Q: What does MACE-MPA-0+D3(BJ) (machine-learned potential) give for alpha-cristobalite SiO<sub>2</sub> (space group P4<sub>3</sub>2<sub>1</sub>2)?
A: The average volume per atom is 14 Å³/atom.
As measured, it has a volume of 14.27 Å³/atom (diffraction).

Q: What does PBE0@PBE give for the (100) surface of Ga2Al3P3As2 (space group Imm2) (4.0 Å film)?
A: The calculated band-gap energy is 3.4 eV.

Task: estimate the GGA-PBEsol result for willemite-II Si3N4 (space group I-43d).
Answer: effective mass of electrons 0.60 mₑ
In the lab, Si3N4 (amorphous) shows an electron mass of 0.5 m_e (film, approximate value).

Q: What does DFT-LDA give for B substituting for Zn in CdZnSe2 (space group P-4m2) (1 in 8) (remark: doubtful: it includes the strain energy of another functional's geometry)?
A: The substitutional energy is 3.2 eV.

Q: What does WC give for B substituting for N (site 2 of 2) in Hf4CN3 (space group I4/mmm) (6.67% B)?
A: The density of electronic states g(E) within roughly 0.4 eV on either side of the Fermi level is 0.233 states/eV per atom.

Task: estimate the PBE0@PBE result for the (100) surface of Cd4HgTe5 (space group I-4) (15.4 Å film).
Answer: electron affinity χ 3.8 eV

Q: What does DFT-LDA give for the (0 0 1) surface plane of geversite (PtSb<sub>2</sub>) (9.8-Å-thick slab)?
A: The work function Φ is 4.9 eV.

Task: estimate the GGA-PBEsol result for a ZrGe(10-10) slab (space group P6<sub>3</sub>/mmc) (9.9-Å-thick slab) (remark: doubtful).
Answer: density of electronic states g(E) within roughly 0.2 eV on either side of the Fermi level 0.294 states/eV per atom

Task: estimate the GGA-PBE result for a Mg<sub>3</sub>Zn<sub>2</sub>O<sub>5</sub>(1 1 0) slab (space group I4/mmm) (8.6-Å-thick slab).
Answer: mean NN distance 2.121 Å, geometric slab thickness excluding atomic radii 6.572 Å and minimum atomic pair distance r<sub>min</sub> 2.094 Å

Q: What does GGA-PBE give for Hf<sub>8</sub>AlGa<sub>3</sub> (space group P422)?
A: The density ρ is 11.54 g/cc, the mean NN distance is 2.791 Å, the lattice parameter a is 6.731 Å, the unit-cell edge length c is 5.284 Å, the average distance from Ga to its 10 nearest neighbors is 2.825 Å and the average distance from Al to its 10 nearest neighbors is 2.833 Å.

Q: What does HSE06 hybrid DFT give for a neutral antimony antisite on the bismuth site (site 2 of 3) in Bi<sub>3</sub>Sb<sub>3</sub>SeTe<sub>8</sub> (space group P1) (30 atoms/cell) (remark: doubtful: differences from other cells or methods may come from unequal k-meshes, smearings or other settings)?
A: The calculated largest spacing between adjacent energy levels near the Fermi level is 0.353 eV and the calculated E<sub>gap</sub> (HOMO-LUMO) is 0.353 eV.

Q: What does GGA-PBEsol give for a HfCoNiSi<sub>2</sub>(1 0 0) slab (space group I-4m2) (7.4-Å-thick slab)?
A: The mean NN distance is 2.297 Å, the geometric slab thickness excluding atomic radii is 5.942 Å and the minimum atomic pair distance r<sub>min</sub> is 2.180 Å.

Task: estimate the SevenNet-0 (machine-learned potential) result for a neutral vacant rubidium site (next to 3 As, 1 P and 7 Rb) in Rb<sub>6</sub>PAs (space group P-6m2) (relative to the pure elements, supercell of 24 atoms).
Answer: formation energy 0.2 eV

Task: estimate the DFT-LDA result for an atomically thin sheet of NbSSe (space group R3m) (1-layer) (remark: doubtful: it includes the strain energy of another functional's geometry).
Answer: formation enthalpy -1.0 eV per atom

Task: estimate the MACE-MPA-0 (machine-learned potential) result for a neutral cobalt antisite on the niobium site in L12 NbCo<sub>3</sub> (space group Pm-3m) (32-atom host supercell, Co-rich regime).
Answer: formation energy 0.8 eV

Q: What does DFT-LDA give for Al<sub>4</sub>BAs<sub>5</sub> (space group Imm2) (remark: doubtful: it includes the strain energy of another functional's geometry)?
A: The formation enthalpy is -0.3 eV per atom.